At the LDA level, GaB2N2As (P3m1) (on the lattice of GaB2N2P) shows an average nearest-neighbor distance ⟨d_NN⟩ of 1.627 Å and an avg. NN distance at the As site (3 neighbors) of 1.920 Å.
At the PBE level, cobalt nickel silicide (Co₃Ni₂Si₁₀) (Immm, #71) shows a maximum first-shell bond length around silicon of 2.704 Å.
According to GLLB-SC, beta-platinum(II) iodide has a calculated band gap of 1.62 eV.
According to MEAM (force field), the Zr-Ag compound Zr₂Ag (I4/mmm, #139) (+2% axial strain along [100] at fixed cross-section) has an energy relative to the unstrained structure of 3.323 meV atom⁻¹ and a uniaxial tensile stress (negative in compression) of 2.451 GPa.
At the PBE+rVV10L level, LiTaO₃ (lithium tantalate) (R-3c, #167) shows a formation energy of -2.76 eV per atom. In the lab, LiTaO3 (rhombohedral, R3c) shows a formation enthalpy of -1416 kJ/mol, or -2.935 eV/atom (powder, 298 K, oxide melt solution calorimetry with thermochemical cycle).
According to PBEsol, Al₂In₂AsSb₃ (Pmm2, #25) (+1.6% biaxial strain parallel to (100), zero out-of-plane strain) has a minimum optical phonon frequency ω_min at the Γ point (imaginary modes negative) of 38.96 cm-1.
According to PBEsol, barium zirconium lead oxide (Ba₂ZrPbO₆) (P4/mmm, #123) (under uniaxial strain of -1% in the [001] direction) has a mean transverse normal strain of 0.220 %.
According to r²SCAN, BiSbO2Te2 (Cmmm) (at 1.5 GPa) has a volume of 23.4 A^3/atom.
At the PBEsol level, ordered Ge₀.₂₅Si₀.₇₅O₂ (C2, #5) (under uniaxial strain of -1.5% in the [010] direction) shows a maximum first-shell bond length around germanium of 1.743 Å and a mean transverse normal strain of 0.039 %.
At the PBE level, ordered Mg₀.₃₇₅Zn₀.₆₂₅O (Imm2, #44) ((010) in-plane biaxial strain of +0.75%) shows a maximum first-shell bond length around oxygen of 2.063 Å and an ε_⊥ (normal to the (010) plane) of -0.740 %.
According to PBEsol, ordered Sn₀.₅Si₀.₅C (P3m1, #156) (remark: without LO-TO splitting) has a maximum zone-center phonon frequency (no LO-TO splitting) of 842 cm-1.
At the MACE-MPA-0 (machine-learned potential) level, scandium lutetium tantalum oxide (ScLuTa₂O₈) (P2, #3) shows a formation energy of -3.42 eV per atom.
According to r²SCAN, Mo₂W₂SeTe₇ (Pm, #6) ((001) in-plane biaxial strain of +1%) has an electronic DOS in a window of about ±0.4 eV centered on the Fermi energy of 0.287 states/eV per atom.
According to PBE, the La-Ce-Cu-Sn compound LaCeCu₂Sn₂ (P-3m1, #164) has a formation energy of -0.54 eV per atom.
According to revPBE, Zn₂Cd₂S₃Se (P3m1, #156) has a calculated band gap of 1.20 eV.
At the rev-vdW-DF2 level, InFeNP (Pmm2) (+3% biaxial strain in the (001) plane) shows a calculated band gap of 0.00 eV.
At the SevenNet-l3i5 (machine-learned potential) level, TiTaCo6 (P4/mmm) shows a formation energy of -0.30 eV per atom.
According to rev-vdW-DF2, MgSnO₃ (magnesium metastannate) (R3m, #160) ((0001) in-plane biaxial strain of +2%) has a lattice parameter along the a axis of 3.333 Å, a lattice parameter c of 22.06 Å, a calculated density of 4.484 g/cm³, an average nearest-neighbor distance ⟨d_NN⟩ of 2.059 Å, a shortest O–neighbor distance in the first coordination shell of 1.924 Å and a maximum first-shell bond length around oxygen of 2.159 Å.
At the PBE level, the Cu-In compound CuIn₂ (R3m, #160) shows a calculated band gap of 0.00 eV.
At the PBEsol level, lanthanum iron silicide (LaFeSi) (P4/nmm, #129) (under an applied pressure of 15 GPa) shows a change in cell volume of -13.84 %.
According to PBEsol, the Al-Cu compound AlCu (P4/mmm, #123) ((110) in-plane biaxial strain of -1%) has a volume of 12.9 A^3/atom. As measured, unstrained AlCu (C2/m) has a volume of 14.03 Å³/atom (diffraction).
At the r²SCAN level, YPt2 (Fd-3m) shows a ν_H of 0.307, an aggregate compressional wave velocity V_P of 4.404 km s⁻¹, a v_t (polycrystal) of 2.326 km s⁻¹ and a Debye temperature derived from elastic moduli of 291.7 K.
At the LDA level, lithium silver sulfide (LiAgS₂) (Pnnm, #58) shows a volume of 17.2 A^3/atom.
According to PBEsol, strontium hafnium lead oxide (Sr₂HfPbO₆) (Fm-3m, #225) has a minimum optical phonon frequency ω_min at the Γ point (imaginary modes negative) of -186.2 cm-1, a mean electronic dielectric constant ε_∞ of 4.726, a directionally averaged long-wavelength refractive index of 2.174 and a Δn (n_e − n_o) of 0.000.